## Li2SO4·H2O in P2_1, no. 4
r2SCAN+rVV10 results
lattice constant a: 5.402 Å
lattice constant b: 4.757 Å
c-axis length: 8.044 Å
lattice parameter β: 106.80 °
measured: a = 5.455, b = 4.869, c = 8.176 Å (diffraction, on the paper's own axes)

## delafossite CuFeO2
RPBE results
top Γ-point phonon frequency ν_max with the long-range dipole-dipole (LO-TO) correction: 602 cm⁻¹

## Gd1 S3 Sc1 in Pnma, no. 62
r2SCANh results
formation energy: -2.33 eV/atom

## CsCl-type HfRu
r2SCAN0 results
mean atomic volume: 16.8 Å3/atom
measured: volume 16.90 Å³/atom (diffraction)

## galaxite (MnAl2O4)
vdW-DF-cx results
lattice constant a: 8.213 Å
measured: a = 8.258 Å (galaxite, spinel, 298 K, X-ray diffraction)

## beta-KBiSe2
revPBE results
mean atomic volume: 32.5 Å3/atom
measured: volume 30.22 Å³/atom (298 K, diffraction)

## chalcopyrite CdSiP2
HSE results
mean atomic volume: 21.2 Å3/atom

## Na2 O3 Si1 in Cmc2_1, no. 36
SCAN results
formation energy: -2.58 eV/atom
measured: formation enthalpy -383.91 kcal/mol (298 K)

## Ag5 S4 Sb1 in Cmc2_1, no. 36, r2SCAN-optimized structure
DD-r2SCANH with spin-orbit coupling results
calculated E_gap: 1.65 eV
measured: band gap 1.6 eV (stephanite)

## demicheleite-(Cl) (BiSCl), r2SCAN+rVV10 optimized structure
r2SCANh results
calculated E_gap: 2.66 eV
measured: band gap 1.89 eV (experimental value quoted from Springer Materials)

## C15 ScIr2 in Fd-3m, no. 227
LDA results
formation energy: -0.74 eV/atom
measured: formation enthalpy -199 kJ/mol (by direct synthesis calorimetry)

## Cd1 Na2 S4 Sn1 in C2, no. 5, r2SCAN+rVV10 optimized structure
HSE06 with spin-orbit coupling results
calculated E_gap: 2.97 eV

## B19 TiPd in Pmma
SCAN results
lattice constant a: 4.545 Å
lattice constant b: 2.780 Å
c-axis length: 4.839 Å
measured: a = 4.55 Å (powder, X-ray diffraction, on the paper's own axes)

## CuV2S4 in Fd-3m
BLYP results
formation energy: -0.80 eV/atom

## Rb2CuVS4 in Fddd
PBE+D3 results
formation energy: -1.03 eV/atom

## monoclinic CuF2 in P21/c
HSE06+D3 results
mean atomic volume: 11.5 Å3/atom
measured: volume 11.45 Å³/atom (diffraction)

## B1 AgBr
LDA results
polycrystalline shear modulus G: 12.4 GPa
Young's modulus of a randomly oriented polycrystal: 34.8 GPa
ν_iso: 0.408
c11: 96.3 GPa
c12: 46.7 GPa
c13: 46.7 GPa
measured: shear modulus 8.78 GPa (rock salt, single crystal, 300 K, Hill average of measured single-crystal constants, ultrasonic pulse), Young's modulus 24.7 GPa, Poisson's ratio 0.401 (treated as isotropic solid), C11 56.1 GPa (300 K), C12 32.8 GPa (rock salt, single crystal)

## NiTa2O6 in P42/mnm
revPBE results
longitudinal velocity of sound: 5.85 km/s
transverse elastic wave velocity: 3.17 km/s
Debye temperature: 453 K

## As1 K1 Se2 in Cc, no. 9, r2SCAN+rVV10 optimized structure
r2SCAN with spin-orbit coupling results
calculated E_gap: 1.72 eV

## calcite CaCO3 in R-3c
rVV10 results
lattice constant a: 5.036 Å
c-axis length: 16.894 Å
measured: a = 4.99, c = 17.04 Å (calcite)

## α-GaAsO4
HSEsol results
c33: 91.8 GPa
c44: 29.3 GPa
c66: 16.6 GPa
measured: C33 103.5 GPa (single crystal, Brillouin spectroscopy), C44 30.7 GPa (single crystal, Brillouin spectroscopy), C66 19.1 GPa (by Brillouin spectroscopy, on a single crystal)

## orthorhombic PbCl2
vdW-DF2 results
formation energy: -1.47 eV/atom
measured: formation enthalpy -359.5 kJ/mol (at 298 K)

## zinc-blende CdTe
PET-MAD, harmonic, on a structure that the potential relaxed and DFT didn't results
zone-centre transverse optical phonon frequency: 132 cm⁻¹
measured: zone-centre TO phonon 140 cm⁻¹ (cubic)

## H3 Na1 O6 Se2 in P2_1/c, no. 14
B3LYP results
calculated E_gap: 6.20 eV
measured: optical gap 4.95 eV (α, single crystal, 293 K, optical absorption edge)

## Na1 O6 Sc1 Se2 in Pnma, no. 62
r²SCAN results
lattice constant a: 12.793 Å
lattice constant b: 5.497 Å
c-axis length: 8.149 Å
measured: a = 12.807, b = 5.465, c = 8.141 Å (298 K, diffraction, on the paper's own axes)

## AlB2-type UB2
GGA-PBE results
lattice constant a: 3.085 Å
c-axis length: 4.019 Å
measured: a = 3.131, c = 3.987 Å (AlB2 type)

## Ba2 Gd1 Nb1 O6 in I4/m, no. 87
RPBE results
lattice constant a: 6.084 Å
c-axis length: 8.677 Å
measured: a = 5.994, c = 8.511 Å (tetragonal)

## O13 V6 in C2/m, no. 12
r2SCAN+U results
formation energy: -2.40 eV/atom
measured: formation enthalpy -4420 kJ/mol (298 K)

## N6 Sr1 in Fddd, no. 70
HSEsol results
mean atomic volume: 14.5 Å3/atom

## rock-salt PbSe in Fm-3m, no. 225
HSE results
calculated E_gap: 0.77 eV
measured: band gap 0.26 eV (rocksalt, direct)

## corundum-type V2O3 in R-3c, no. 167
optB86b-vdW results
polycrystalline shear modulus G: 98.1 GPa
Young's modulus of a randomly oriented polycrystal: 255 GPa
ν_iso: 0.302
c11: 305 GPa
c12: 134 GPa
c13: 182 GPa
measured: shear modulus 81.2 GPa (α-Al2O3 type (trigonal), single crystal, 298 K, Hill average, ultrasonic pulse), Poisson's ratio 0.294 (α-Al2O3 type (trigonal), single crystal, 298 K, Hill average, ultrasonic pulse), C11 216 GPa (trigonal, single crystal, 293 K, ultrasonic), C12 71 GPa (trigonal, single crystal, 293 K, ultrasonic), C13 148 GPa (trigonal, single crystal, 293 K, ultrasonic)

## Cl1 O1 V1 in Pmmn, no. 59
rev-vdW-DF2 results
formation energy: -1.95 eV/atom
measured: formation enthalpy -607 kJ/mol (298.15 K)